First-principles data

Heusler Ni₂CuSn, pressurized to 4 GPa; PBEsol; V/N: 12.5 Å3/atom [lab value: Ni2CuSn (Fm-3m) at ambient pressure: volume = 13.05 Å³/atom (diffraction)]
Ni2Mo3O8 (P63mc); PBEsol (remark: doubtful: this method may have relaxed the cell to another structure than the given one); V/N: 11.0 Å3/atom
ordered Ta₀.₅Nb₀.₅B₂ (No. 65); PET-OMat-S (machine-learned potential); V/N: 9.3 Å3/atom
CuZnS₂O₈ (No. 12); SevenNet-l3i5 (machine-learned potential); V/N: 11.7 Å3/atom
nine-layer rhombohedral barium ruthenium trioxide; PBEsol; V/N: 13.4 Å3/atom [lab value: volume = 13.78 Å³/atom (diffraction)]
MgBe2Zn2S5 (R3m), R3m order with 30% unlike pairs; CHGNet 0.3.0 (machine-learned potential); V/N: 18.3 Å3/atom
AsS2 (C2/m), -1% uniaxial strain along [010]; optPBE-vdW; V/N: 24.3 Å3/atom
Ti4MnAu3 (P4/mmm); LDA (remark: doubtful); V/N: 15.0 Å3/atom
ZnPtF6 (P-31c); r²SCAN; V/N: 12.1 Å3/atom [lab value: ZnPtF6 (R-3): volume = 12.37 Å³/atom (diffraction)]
TiPdSi (No. 62); PBEsol; V/N: 14.4 Å3/atom
Zr2TiCo3Cu6 (Cmcm); PBEsol; V/N: 12.7 Å3/atom
Mo₂TiCrN₄ (No. 74); SevenNet-l3i5 (machine-learned potential); V/N: 9.7 Å3/atom
Cu₂CdSiSe₄ (No. 121); optB86b-vdW+U; V/N: 22.7 Å3/atom
TaWCr2C4 (C2/m); r²SCAN (remark: doubtful); V/N: 10.0 Å3/atom
V₃MoC₄ (No. 123); mBEEF; V/N: 9.2 Å3/atom
TaCoAg (No. 63), +0.8% strain applied along the [010] axis; PET-MAD-S 1.6 (machine-learned potential); V/N: 15.0 Å3/atom
Mo₃Mg (No. 223); r2SCAN+rVV10; V/N: 15.7 Å3/atom
β-Si3N4 (P63/m), -2.4% uniaxial strain along [0001]; r2SCAN+rVV10; V/N: 10.2 Å3/atom [lab value: unstrained Si3N4 (P63/m): volume = 10.39 Å³/atom (200 K, diffraction)]
MgRu₂P (No. 63); PBEsol; V/N: 14.1 Å3/atom
Pt2In (Fm-3m), at 15 GPa; SCAN+rVV10; V/N: 17.4 Å3/atom
LaCdGeI (No. 166); PET-OMat-S+D3(BJ) (machine-learned potential); V/N: 30.8 Å3/atom
Mn2Rh5Cu (I4/mmm), at 12 GPa; PBEsol (remark: not the ground state); V/N: 12.4 Å3/atom
ZrTeBrI (No. 160); rev-vdW-DF2; V/N: 33.3 Å3/atom
Zr₅Ir₄Co (No. 123); PBEsol; V/N: 16.9 Å3/atom